DFT results

Q: What does MACE-MPA-0 (machine-learned potential) give for La4Pd3O8 (space group I4/mmm) (+0.8% biaxial strain in the (001) plane)?
A: The lowest optical phonon at the zone centre (negative if imaginary) is -26.83 cm⁻¹.

Task: estimate the MACE-MPA-0 (machine-learned potential) result for Nb2MoRu4Ag (space group P4/mmm).
Answer: bulk modulus 242 GPa

Q: What does WC give for MgPb5SSe5 (space group P2/m)?
A: The calculated smallest direct gap is 0.323 eV.

Task: estimate the r2SCAN meta-GGA result for Cd4Se3Te (space group Pmm2).
Answer: calculated band gap 0.9 eV

Task: estimate the PET-OMat-S (machine-learned potential) result for Hf2ZrTa3Ti6 (space group Cmmm) (remark: without LO-TO splitting).
Answer: highest zone-center phonon frequency 247 cm-1

Q: What does HSE06 hybrid DFT give for ZrAgSn (space group F-43m)?
A: The calculated band gap is 0.0 eV.

Q: What does HSEsol give for MgCd3Zn2Se6 (space group P3m1)?
A: The calculated smallest direct gap is 1.705 eV.

Task: estimate the GGA-PBEsol result for AlTlBiAsTe4 (space group P2/m).
Answer: mean distance from Tl to its 6 nearest neighbours 3.106 Å and mean distance from Al to its 6 nearest neighbours 3.099 Å

Task: estimate the GGA-PBEsol result for Ta2WMoN4 (space group P3m1).
Answer: elastic constant C33 792.5 GPa, elastic constant C44 251.3 GPa, Poisson's ratio (Hill average) 0.237, longitudinal speed of sound in a polycrystal 7.005 km/s, transverse speed of sound in a polycrystal 4.112 km/s and elastic Debye temperature 625.0 K

Q: What does r2SCAN meta-GGA give for MgIr2Sn2 (space group P-3m1) (ε_biax = -1.5% in the (11-20) plane)?
A: The lowest optical phonon at the zone centre (negative if imaginary) is 75.11 cm⁻¹.

Q: What does HSE06 hybrid DFT give for NbAgCu4 (space group F-43m)?
A: The Poisson's ratio (Hill average) is 0.301, the longitudinal speed of sound in a polycrystal is 5.093 km/s, the transverse speed of sound in a polycrystal is 2.718 km/s and the elastic Debye temperature is 379.1 K.

Q: What does MACE-MPA-0 (machine-learned potential) give for PbMg2SeTe2 (space group Cm)?
A: The shear modulus (Hill average) is 4.58 GPa, the Young's modulus (Hill average) is 13.09 GPa, the Poisson's ratio (Hill average) is 0.429, the longitudinal speed of sound in a polycrystal is 2.835 km/s, the transverse speed of sound in a polycrystal is 1.001 km/s and the elastic Debye temperature is 102.8 K.

Q: What does rev-vdW-DF2 give for CaZr2Ir2 (space group I4/mmm) (ε_biax = -1.5% in the (001) plane)?
A: The volume is 22 Å³/atom.

Q: What does GGA-PBEsol give for NiGe (space group P63/mmc) (same cell size and shape as NiSn)?
A: The lowest optical phonon at the zone centre (negative if imaginary) is 84.88 cm⁻¹.

Q: What does GGA-PBEsol give for PdSnSb2 (space group Cmmm) (remark: without LO-TO splitting)?
A: The highest zone-center phonon frequency is 188 cm-1.

Q: What does GGA-PBEsol give for SrNiSeO6 (space group P312) (4 GPa)?
A: The volume is 12 Å³/atom.

As measured, PbV2O6 (Pnma) has a band gap of 2.6 eV.
Q: What does HSE06 hybrid DFT give for PbV2O6 (space group C2/m)?
A: The calculated smallest direct gap is 3.455 eV.

Q: What does GGA-PBEsol give for SrAuZn2Ge (space group I4mm)?
A: The formation energy is -0.5 eV/atom.

Q: What does BLYP give for YAlO2S (space group P4mm)?
A: The mean electron effective mass is 0.43 m_e.

Task: estimate the r²SCAN+D3(BJ)-ATM result for Li4AgCl5 (space group R-3m).
Answer: static dielectric constant 12

Q: What does rVV10 give for MnNiPdSe6 (space group P312) (remark: not the ground state)?
A: The density of states within about 0.2 eV of the Fermi level is 0.416 states/eV per atom, the spin polarisation near the Fermi level is 0.05 % and the largest spin moment on one atom is 2.829 μB.

Q: What does HSE06 hybrid DFT give for BaAgZnGa2 (space group I-4m2)?
A: The volume is 23 Å³/atom.

Task: estimate the mBEEF result for TiPtAl5 (space group P4/mmm).
Answer: density of states within about 0.2 eV of the Fermi level 0.446 states/eV per atom

Q: What does HSE06 hybrid DFT give for Sc2AlN (space group P63/mmc)?
A: The calculated band gap is 0.0 eV.

Task: estimate the WC result for Pt6Ge2Si (space group P-62m).
Answer: density of states within about 0.2 eV of the Fermi level 0.216 states/eV per atom

Task: estimate the DFT-LDA result for ordered AlAs0.25P0.75 (space group P3m1).
Answer: formation energy -0.6 eV/atom

Task: estimate the GGA-PBEsol result for Dy4Pt4BiSb3 (space group P-43m).
Answer: spin polarisation near the Fermi level -90.06 % and largest spin moment on one atom 4.809 μB

Q: What does HSE06 hybrid DFT give for RbMg4P2As (space group P4/mmm)?
A: The calculated smallest direct gap is 2.154 eV.

Task: estimate the SevenNet-l3i5 (machine-learned potential) result for VSnO2 (space group R-3m).
Answer: shear modulus (Hill average) 18.82 GPa, Young's modulus (Hill average) 52.48 GPa, elastic constant C11 114.8 GPa, elastic constant C12 101.0 GPa, elastic constant C13 10.69 GPa and elastic constant C33 276.2 GPa

Task: estimate the r2SCAN meta-GGA result for Ba2CaAl (space group P4/mmm).
Answer: resistivity times mean free path, ρλ (in the basal plane) 21.22 10⁻¹⁶ Ω m² and resistivity times mean free path, ρλ (along c) 49.63 10⁻¹⁶ Ω m²

Q: What does r²SCAN+D3(BJ) give for CuAlSe2 (space group Pm) (0.5 GPa) (remark: without LO-TO splitting)?
A: The highest zone-center phonon frequency is 381 cm-1.

Task: estimate the PET-MAD-S 1.6 (machine-learned potential) result for MgGa2SiN4 (space group I-42m) (ε_biax = +1.5% in the (001) plane).
Answer: energy relative to the unstrained cell 3.520 meV/atom and mean in-plane stress, positive in tension 3.362 GPa